According to DFT-PBE, Ho2Fe5SiC2 (P4/mbm) (remark: 4f levels left out) has a computed gap between filled and empty bands at the mesh's k-points, which can be wider than the band gap (0 if under 0.1 eV) of 0.00 eV.
At the PET-OMat-S (machine-learned potential) level, CeFeRuP2 (I-4m2) shows an elastic constant C44 of 94.15 GPa.
According to PET-OMAD-S (machine-learned potential), Al6P2As3Sb (Cm) has a bulk modulus of 68 GPa.
According to DFT-r2SCAN, Mg2SnSiN4 (C2) has a shortest distance from Mg to its first shell of neighbours of 2.056 Å and a longest distance from Mg to its first shell of neighbours of 2.120 Å.
According to DFT-HSE06, Ga3Al3As5Sb (P3m1) has a computed band gap of 0.52 eV.
In the lab, Si (Fd-3m) shows a volume of 20.02 Å³/atom (diffraction). According to optB88-vdW, diamond cubic Si (Fd-3m) has a volume of 20.4 Å³/atom.
According to CHGNet 0.3.0 (machine-learned potential), Ni2SO (P4/mmm) has a volume of 11.5 Å³/atom.
According to optB88-vdW, ScGaP2 (R-3m) has a density of states within about 0.2 eV of the Fermi level of 0.314 states/eV per atom and a mean Fermi velocity of 4.656 10⁵ m/s.
According to rev-vdW-DF2, ZrPt2Se6 (P-3m1) (+2.4% biaxial strain in the (0001) plane) has a density of states within about 0.2 eV of the Fermi level of 0.186 states/eV per atom, an energy relative to the unstrained cell of 12.03 meV/atom and a mean in-plane stress, positive in tension of 3.589 GPa.
According to DFT-PBEsol, M'-YTaO4 (-2.25% biaxial strain in the (001) plane, other dimensions held) (remark: doubtful) has an energy relative to the unstrained cell of 15.33 meV/atom.
At the DFT-PBE level, ScIn3C3 (P63/mmc) shows a shear modulus (Hill average) of 67.18 GPa, a Young's modulus (Hill average) of 167.8 GPa, an elastic constant C11 of 234.2 GPa, an elastic constant C12 of 103.0 GPa and an elastic constant C13 of 51.53 GPa.
As measured, Cu (Fm-3m) has a volume of 11.50 Å³/atom (diffraction). According to PET-MAD-S 1.6 (machine-learned potential), 4H-Cu has a volume of 11.5 Å³/atom.